Calculated properties

Compound, Symmetry, Case, experiment, Theory, Remark, Result
Ru3Rh, Pm-3m, -, -, LDA, -, calculated band gap Eg 0.00 eV
Ti3HfO8, Pmmm, -, -, PBE, -, calculated band gap Eg 1.85 eV
NiAs3O9, Cc, -, -, r2SCAN, -, largest on-site spin moment 1.060 μ_B
Si2CO6, C222, -, -, SevenNet-0+D3(BJ) (machine-learned potential), -, E_form -2.16 eV/atom
In2NP, P-3m1, -, -, LDA, -, N(E) within ~0.2 eV of EF 0.379 states/eV per atom; average Fermi velocity 7.166 10⁵ m/s
beta-Li3PO4, -, +2.4% [001] uniaxial strain, "unstrained Li3PO4 (Pnma): optical gap = 8.37 eV (single crystal, 78 K, optical absorption edge at K = 100 cm-1)", HSE06@PBE, -, calculated band gap Eg 7.61 eV
InSe, I4/mcm, -, InSe (R3m): formation enthalpy = -118 kJ/mol (at 298 K), PET-OMat-S (machine-learned potential), -, E_form -0.46 eV/atom
VNbN2, Pmm2, -, -, r2SCAN, without LO-TO splitting, highest Γ-point phonon frequency 628 cm⁻¹
CoFeF4, Cmmm, -2.4% [010] uniaxial strain, -, PBEsol+U, -, magnetic moment 0.17 μ_B/atom
ZrIr4Zn, F-43m, -, -, LDA, -, cell volume per atom 15.7 Å3/atom
SbB5P6, Amm2, -, -, GFN1-xTB (tight binding), -, cell volume per atom 17.1 Å3/atom
TaSi2, P6/mmm, -, -, PBEsol, doubtful, N(E) within ~0.2 eV of EF 0.394 states/eV per atom; average Fermi velocity 9.088 10⁵ m/s